DFT results

Within SevenNet-l3i5 (machine-learned potential), Sr2Fe2O5 (P4/mmm) is found to have a volume of 13.3 A^3/atom. Experiment gives Sr2Fe2O5 (Ima2) a volume of 13.57 Å³/atom (diffraction).

monoclinic GeSi3 (Cm) was studied in GFN1-xTB (tight binding) (remark: doubtful), where its conduction-band effective mass equals 0.35 m0.

orthorhombic Ga3P2As (Imm2) (ε = +2.4% along [001], all other strain components zero) was studied in PET-OMAD-S+D3(BJ) (machine-learned potential), where its energy difference ΔE with respect to the unstrained lattice equals 4.187 meV/atom and its uniaxial stress σ (positive in tension) equals 2.737 GPa.

Within DFT-PBEsol, La2I3Br3 (P-6) (-3% biaxial strain in the (11-20) plane) is found to have a unit-cell parameter c of 4.400 Å, a ρ of 5.666 g/cm3, a mean nearest-neighbour distance of 3.125 Å, a shortest I–neighbor distance in the first coordination shell of 3.224 Å, a longest center-to-vertex distance in the I coordination polyhedron of 4.205 Å and a (11-20) out-of-plane strain of 3.849 %.

monoclinic SnSiO4 (C2/c) was studied in DFT-PBEsol, where its ⟨dNN⟩ (Sn site, 4-fold coordination) equals 1.920 Å.

trigonal In3PAs2 (P3m1) was studied in rSCAN (remark: doubtful: it includes the strain energy of another functional's geometry), where its formation energy equals -0.37 eV atom⁻¹.

monoclinic antimony(III) telluride (Sb2Te3) (C2/c) was studied in PBE+D3(BJ), where its ρ equals 6.990 g/cm3, its mean nearest-neighbour distance equals 2.967 Å, its lattice parameter a equals 9.841 Å, its b lattice parameter equals 8.247 Å, its unit-cell parameter c equals 7.595 Å and its lattice parameter β (conventional cell) equals 105.1 deg. Measurements on Sb2Te3 (rhombohedral, R-3m) find a density of 6.52 g/cm³ (298 K).

monoclinic NiCu4 (C2/m) (biaxially strained by -1.5% in the (001) plane) was studied in DFT-PBE, where its calculated band gap equals 0.00 eV. As measured, unstrained Cu0.8Ni0.2 (alloy) has a band gap of 0 eV (metallic, no gap).

Within DFT-PBE, GaVO4 (Cmmm) is found to have a harmonic average of the effective mass of holes over crystal directions of 1.903 m0.

Within DFT-PBEsol, orthorhombic ScNbMo2Fe2 (Imm2) (uniaxial strain ε = +1% along [010]) is found to have a density of states within about 0.2 eV of the Fermi energy of 1.034 states/eV per atom, an energy difference ΔE with respect to the unstrained lattice of 0.952 meV/atom and a uniaxial stress σ (positive in tension) of 2.437 GPa.

BaCuGaH6 (F-43m) was studied in DFT-PBE, where its density of states within about 0.2 eV of the Fermi energy equals 0.125 states/eV per atom.

hexagonal Y3TiO6 (P-62m) (biaxially strained by +2% in the (0001) plane) was studied in MACE-MPA-0 (machine-learned potential), where its energy difference ΔE with respect to the unstrained lattice equals 5.163 meV/atom and its average of the two in-plane principal stresses (tension taken as positive) equals 2.270 GPa.

tetragonal Sr3GaNbO7 (I4mm) was studied in DFT-PBE, where its calculated band gap equals 0.47 eV.

Within MACE-MPA-0 (machine-learned potential), rhombohedral Al2NP (R3m) is found to have an elastic stiffness coefficient c44 of 54.94 GPa.

cubic Cu3AgBr4 (P-43m) was studied in GFN1-xTB (tight binding), where its bulk modulus equals 48 GPa.

orthorhombic RbIn2CoF10 (Pmma) was studied in DFT-r2SCAN, where its net magnetization equals 0.00 μ_B/atom.

trigonal Hf2Nb (P-3m1) was studied in SCAN (remark: doubtful: it includes the strain energy of another functional's geometry), where its formation energy equals 0.16 eV atom⁻¹.

monoclinic VSbO3 (Cc) was studied in DFT-r2SCAN, where its net magnetization equals 0.40 μ_B/atom.

Within DFT-PBE, BaCaRuO4 (I4mm) (remark: doubtful) is found to have a mean distance between the Ba site and its first-shell neighbors of 2.502 Å.

monoclinic HfTi3Si3Ge (Pm) (biaxially strained by +1.6% in the (010) plane) was studied in DFT (LDA), where its density of states within about 0.2 eV of the Fermi energy equals 0.328 states/eV per atom.

Within vdW-DF-cx, orthorhombic ZrTi2VC4 (Pmmm) (biaxially strained by -1.2% in the (001) plane) is found to have a density of states within about 0.2 eV of the Fermi energy of 0.304 states/eV per atom, an energy difference ΔE with respect to the unstrained lattice of 5.354 meV/atom and an average of the two in-plane principal stresses (tension taken as positive) of -6.991 GPa.

rock-salt VN (Fm-3m) was studied in DFT-PBE, where its elastic stiffness coefficient c44 equals 130.8 GPa, its Voigt-Reuss-Hill Poisson ratio ν_VRH equals 0.280, its polycrystalline P-wave velocity equals 9.295 km/s, its S-wave velocity of the polycrystalline material equals 5.142 km/s and its Debye temperature from elastic constants equals 828.6 K. Measurements on VN (Fm-3m) find a Debye temperature of 527 K (NaCl type, 298 K, diffraction, X-ray Debye-Waller factors). Measurements on VN (Fm-3m) find a C44 of 133 GPa (film, line-focus acoustic microscopy) and a Poisson's ratio of 0.256 (film, VRH average of measured elastic constants).

Within AM05, monoclinic Na3In2Cl5 (C2/m) (same cell size and shape as Na3Ag2Cl5) (remark: doubtful) is found to have a harmonic average of the effective mass of holes over crystal directions of 1.180 m0.

Within DFT-PBE, In3AsSb2 (I4/mmm) is found to have a volume of 27.3 A^3/atom.